According to DFT (r2SCAN), SnPb2STe2 (No. 164) has a calculated minimum direct energy gap of 0.589 eV.

According to r2SCANh, Sn3Pb3SeS5 (No. 8) ((100)-plane biaxial strain: -0.75%) has a calculated minimum direct energy gap of 1.286 eV.

According to optB88-vdW, CdRbPO4 (No. 82) has a calculated minimum direct energy gap of 3.214 eV.

According to DD-RSH-CAM, PbSr4S5 (No. 139) has a calculated minimum direct energy gap of 2.277 eV.

According to r2SCAN+rVV10, WSTe (No. 160) ((0001)-plane biaxial strain: -1%) has a calculated minimum direct energy gap of 1.659 eV.

According to hybrid DFT (HSE06), SnHfO4 (No. 15) ((100)-plane biaxial strain: +1.5%) has a calculated minimum direct energy gap of 4.791 eV.

At the hybrid DFT (HSE06) level, AlSiCN (P3m1) shows a calculated minimum direct energy gap of 5.414 eV.

According to PBE0, KTl2InBr4 (P2/m) has a calculated minimum direct energy gap of 3.158 eV.

At the hybrid DFT (HSE06) level, NaGeP (No. 186) shows a calculated minimum direct energy gap of 1.989 eV.

At the hybrid DFT (HSE06) level, Al3As2P (No. 44) shows a calculated minimum direct energy gap of 2.318 eV.

At the r2SCANh+SOC level, ordered Cs0.6Li0.4Cl (No. 44) shows a calculated minimum direct energy gap of 6.624 eV.

According to vdW-DF-cx, AgAu2TeSe3I (Cm) (on the lattice of AgAu2TeSe3Br) has a calculated minimum direct energy gap of 0.752 eV.

According to DSH, Al2PBi (No. 122) (+1.5% axial strain in the [001] direction) has a calculated minimum direct energy gap of 1.562 eV.

At the HISS+SOC level, Ag2SrGeS4 (No. 23) shows a calculated minimum direct energy gap of 2.364 eV and a harmonic average of the effective mass of holes over crystal directions of 0.446 mₑ.

At the revM11 level, KCsSe (No. 131) (lattice fixed to that of CsRbSe) shows a calculated minimum direct energy gap of 5.976 eV.

At the DD-PBE0 level, AlIn2ScN4 (No. 166) ((0001)-plane biaxial strain: +2.4%) shows a calculated minimum direct energy gap of 2.492 eV.

According to HISS, Bi6Cd4O13 (No. 38) has a calculated minimum direct energy gap of 3.227 eV.

According to GW (G0W0 from r2SCAN), HgCd2Mg2Te5 (No. 160) ((0001)-plane biaxial strain: -2.4%) has a calculated minimum direct energy gap of 1.484 eV.

Experiment gives Ga2.5As1.5Se1.5 (alloy, sphalerite, F-43m) a band gap of 1.6 eV (conductivity and Hall vs temperature). At the hybrid DFT (HSE06) level, Ga5As3Se3 (No. 25) shows a calculated minimum direct energy gap of 1.455 eV.

According to hybrid DFT (HSE06), TaCs2OF5 (No. 107) has a calculated minimum direct energy gap of 6.927 eV.

At the hybrid DFT (HSE06) level, AlInSc2N4 (No. 166) (+2% axial strain along [0001] at fixed cross-section) shows a calculated minimum direct energy gap of 3.323 eV.

According to M11, Ge2N2O (No. 36) has a calculated minimum direct energy gap of 10.03 eV.

At the HISS level, Hg4MgSSeTe3 (No. 8) shows a calculated minimum direct energy gap of 0.587 eV and a harmonic average of the effective mass of holes over crystal directions of 0.321 mₑ.

According to rev-vdW-DF2, ordered Mg0.5Cd0.5S (No. 123) (remark: doubtful: the gap is so narrow that the bands may be crossed or inverted) has a calculated minimum direct energy gap of 1.347 eV.

At the HISS level, ordered GeS0.5Te1.5 (No. 8) (lattice fixed to that of Si2STe3) shows a calculated minimum direct energy gap of 0.966 eV.

At the hybrid DFT (HSE06) level, InGa3Se4Te2 (Cm) shows a calculated minimum direct energy gap of 1.541 eV.

At the hybrid DFT (HSE06) level, ZnPbSeTe (No. 156) (lattice fixed to that of CdZnSeTe) shows a calculated minimum direct energy gap of 1.306 eV.

At the GW (G0W0 from r2SCAN) level, Bi3GaAl2Rb3H3 (No. 146) shows a calculated minimum direct energy gap of 1.048 eV.

Measurements on Mg0.5Zn0.5O (alloy, P63mc) find a band gap of 4.5 eV (film). According to HSE06@PBE, ordered Mg0.5Zn0.5O (No. 160) ((0001)-plane biaxial strain: -1%) has a calculated minimum direct energy gap of 3.481 eV.

At the mTASK level, MgHgZnSe3 (P3m1) (-1% biaxial strain in the (11-20) plane) shows a calculated minimum direct energy gap of 1.472 eV.

At the HISS+SOC level, ZnCu2GeS3Te (No. 8) shows a calculated minimum direct energy gap of 1.736 eV, a harmonic average of the effective mass of holes over crystal directions of 0.424 mₑ, a GH of 34.42 GPa, an E_VRH of 89.05 GPa, a Poisson's ratio (Voigt–Reuss–Hill average) of 0.293 and an aggregate compressional wave velocity VP of 4.883 km/s.

In the lab, AlAs (F-43m) shows a smallest direct gap of 3.01 eV (300 K). At the DD-RSH-CAM level, zinc-blende AlAs (F-43m) shows a calculated minimum direct energy gap of 2.844 eV.